1. bcc Fe, parallel spin alignment: MS-B86bl electronic DOS in a window of about ±0.4 eV centered on the Fermi energy 0.876 states/eV per atom, spin polarisation near the Fermi level 32.44 %, maximum site-projected spin moment 2.183 μB [experiment: Fe (Im-3m): ordered moment 2.2 μB (for Fe, neutron scattering)]
2. tetragonal Ni-Zn-Bi compound Ni₉ZnBi₂ (P4/mmm, No. 123): MS0 (remark: doubtful) atomic volume 12.6 Å³/atom
3. hexagonal Mg-La-Pt-Ni compound Mg₃La₃Pt₂Ni (P6̄2m, No. 189): vdW-DF2 electronic DOS in a window of about ±0.2 eV centered on the Fermi energy 0.785 states/eV per atom
4. trigonal W₃NbSSe₇ (P3m1, No. 156): PBEsol+DMFT largest persistent d-electron local moment in the paramagnet 0.212 μB, maximum instantaneous local moment of a d shell 1.708 μB, quasiparticle mass enhancement factor m*/mb 1.119
5. rhombohedral Mo₃S₄ (molybdenum sulfide) (R3̄, No. 148), under uniaxial strain of -0.75% in the [11̄00] direction: CHGNet 0.3.0 (machine-learned potential) ΔE vs. the undeformed cell 0.102 meV per atom, σ (uniaxial, tension positive) -0.229 GPa
6. C₃NH₅I, ultrathin sheet, using the C₃NH₅Br cell parameters: HSE z_max − z_min of the atomic positions 4.673 Å, average distance from the I site to its 3 nearest neighbors 2.430 Å
7. trigonal HfZrSnO₆ (hafnium zirconium tin oxide) (P3m1, No. 156): GGA-PBEsol atomic volume 10.8 Å³/atom
8. monoclinic HfTiVSe₆ (hafnium titanium vanadium selenide) (Cm, No. 8), under uniaxial strain of -1.5% in the [010] direction: HSE06+D3(BJ) theoretical band gap 0.00 eV
9. orthorhombic ZrS₃ (zirconium sulfide) (Cmcm, No. 63), under uniaxial strain of +1% in the [001] direction: r²SCAN+D3(BJ) theoretical lowest direct band-gap energy E_dir 1.313 eV [experiment: unstrained ZrS3 (ZrSe3 type, P21/m): smallest direct gap 2.57 eV (single crystal, E perpendicular to b, optical absorption)]
10. cubic Sr₂FeCrSe₆ (strontium iron chromium selenide) (Fm3̄m, No. 225): PET-OMat-S (machine-learned potential) bulk modulus K 45 GPa
11. cubic Re-Ni compound ReNi₇ (Fm3̄m, No. 225): GGA-PBEsol (remark: without LO-TO splitting) highest Γ-point phonon frequency 295 1/cm
12. rhombohedral AuCoS₂ (gold cobalt sulfide) (R3̄m, No. 166): GGA-PBEsol formation energy per atom -0.41 eV per atom
13. monoclinic ZrSnSe₂Te₂ (Cm, No. 8), -3.6% biaxial (100) strain at constant perpendicular cell length: MS1 electronic DOS in a window of about ±0.2 eV centered on the Fermi energy 0.246 states/eV per atom
14. orthorhombic ordered Hf₁.₅Zr₁.₅TaN (Fmmm, No. 69): PET-OMAD-S (machine-learned potential) lowest q = 0 optical phonon frequency ν_opt (minus sign if imaginary) 20.08 1/cm
15. tetragonal FeBiO₄ (iron bismuth oxide) (I4₁/a, No. 88), at a pressure of 1.5 GPa: r²SCAN relative volume change -1.261 %
16. monoclinic VBaAs₂O₈ (C2/m, No. 12), at a pressure of 15 GPa: HSE net spin moment 0.08 μB/atom
17. orthorhombic Sn₂Te₂Se (Cmc2₁, No. 36): SevenNet-l3i5 (machine-learned potential) atomic volume 31.1 Å³/atom
18. orthorhombic ordered Sc₄As₀.₅P₀.₅Bi₃ (Immm, No. 71), +0.5% (100) biaxial strain: LDA electronic DOS in a window of about ±0.4 eV centered on the Fermi energy 0.287 states/eV per atom
19. tetragonal Cr-Fe compound Cr₄Fe (I4/m, No. 87): r²SCAN+SOC electronic DOS in a window of about ±0.2 eV centered on the Fermi energy 0.797 states/eV per atom, maximum site-projected spin moment 2.383 μB, largest magnitude of the atomic orbital moment μL 0.040 μB
20. triclinic Ge₄RuP₄ (P1, No. 1), under uniaxial strain of -1.5% in the [100] direction: GGA-PBEsol CBM effective mass 0.22 m₀
21. SnGeSi10 (P3m1): r²SCAN C44 55.21 GPa, Poisson's ratio from the Hill-averaged bulk and shear moduli 0.225, empirical Vickers hardness estimate 8.864 GPa, longitudinal sound velocity vl (polycrystalline) 7.361 km s⁻¹, polycrystalline shear wave velocity 4.383 km s⁻¹, Debye temperature from elastic constants 520.5 K
22. monoclinic Al₂BNP₂ (Cm, No. 8): SevenNet-l3i5 (machine-learned potential) atomic volume 13.6 Å³/atom
23. Ti (P6/mmm): TPSS atomic volume 16.7 Å³/atom [experiment: Ti (P63/mmc): volume 17.66 Å³/atom (diffraction)]
24. PtAg2CuAl4 (P3m1): PET-OMat-S (machine-learned potential) C11 98.70 GPa, C12 175.4 GPa, C13 68.01 GPa, C33 183.0 GPa, C44 18.12 GPa